Within PBEsol, KNaPo (No. 129) is found to have a V/N of 36 Å³/atom.

MoNi$_{3}$ (No. 221) was studied in EAM (force field), where its V/N equals 12 Å³/atom. Measurements on MoNi3 (Pmmn) find a volume of 11.90 Å³/atom (diffraction).

Within TM, Ca$_{2}$MgBeSb$_{2}$H$_{2}$ (No. 156) (1 + 1 superlattice) is found to have a V/N of 19 Å³/atom.

ordered CdS$_{0.5}$Se$_{0.25}$Te$_{0.25}$ (No. 82) was studied in HSE06, where its V/N equals 29 Å³/atom.

Ta$_{2}$WFe (No. 123) was studied in PBEsol, where its V/N equals 15 Å³/atom.

Nb$_{2}$S$_{3}$ (No. 11) was studied in PBEsol, where its V/N equals 17 Å³/atom.

ordered Ba$_{0.5}$Sr$_{0.5}$NiS$_{3}$ (No. 187) (1 + 1 superlattice) was studied in PBEsol, where its V/N equals 20 Å³/atom.

Within r2SCAN, Sr$_{4}$Pt$_{2}$AuZn (No. 187) is found to have a V/N of 34 Å³/atom.

Within r2SCAN, fergusonite YNbO4 (C2/c) is found to have a V/N of 12 Å³/atom. When it is measured, the volume is 12.22 Å³/atom (diffraction).

Within r2SCAN, cubic magnesium silicide is found to have a V/N of 21 Å³/atom. As measured, it has a volume of 21.34 Å³/atom (diffraction).

Within SevenNet-l3i5 (machine-learned potential), Zr8NiPtAlGa (P4) (2 + 2 superlattice) is found to have a V/N of 20 Å³/atom.

Hf$_{2}$Zr$_{2}$C (No. 123) (1 + 1 superlattice) was studied in BEEF-vdW, where its V/N equals 19 Å³/atom.

La$_{2}$AuZnSiGe (No. 156) (2 + 2 superlattice) was studied in PET-MAD-S 1.6 (machine-learned potential), where its V/N equals 23 Å³/atom.

Within PET-OMat-S (machine-learned potential), Ca$_{2}$PtRhSi$_{2}$ (No. 115) (1 + 1 superlattice) is found to have a V/N of 20 Å³/atom.

cubic KTO was studied in r2SCAN, where its V/N equals 13 Å³/atom. In experiments on it, the volume is 12.69 Å³/atom (298 K, diffraction).

Within SevenNet-0 (machine-learned potential), IrCo$_{3}$ (No. 44) is found to have a V/N of 12 Å³/atom.

Within PBEsol+D3(BJ)-ATM, TiNbC (No. 156) (3 + 3 superlattice) is found to have a V/N of 13 Å³/atom.

Within r2SCAN, Ni4BC (P-6m2) (1 + 1 superlattice) is found to have a V/N of 9 Å³/atom.

Within PBEsol, AlAg (No. 187) (1 + 1 superlattice) is found to have a V/N of 16 Å³/atom. As measured, AlAg (R-3m) has a volume of 17.18 Å³/atom (diffraction).

CaCu2Sn2 (C2/m) was studied in PBEsol, where its V/N equals 21 Å³/atom.

Within PET-OMat-S (machine-learned potential), FeRuPt (No. 107) (remark: not the ground state) is found to have a V/N of 13 Å³/atom.

Within HSE06, Al2AsP (P-6m2) (1 + 1 superlattice) is found to have a V/N of 17 Å³/atom.

HgGeSe (No. 59) was studied in optPBE-vdW (remark: doubtful: it relaxed to a cell whose proportions differ from the given one's by over 8%), where its V/N equals 29 Å³/atom.

Ru2Al3 (I4/mmm) was studied in PBEsol, where its V/N equals 13 Å³/atom.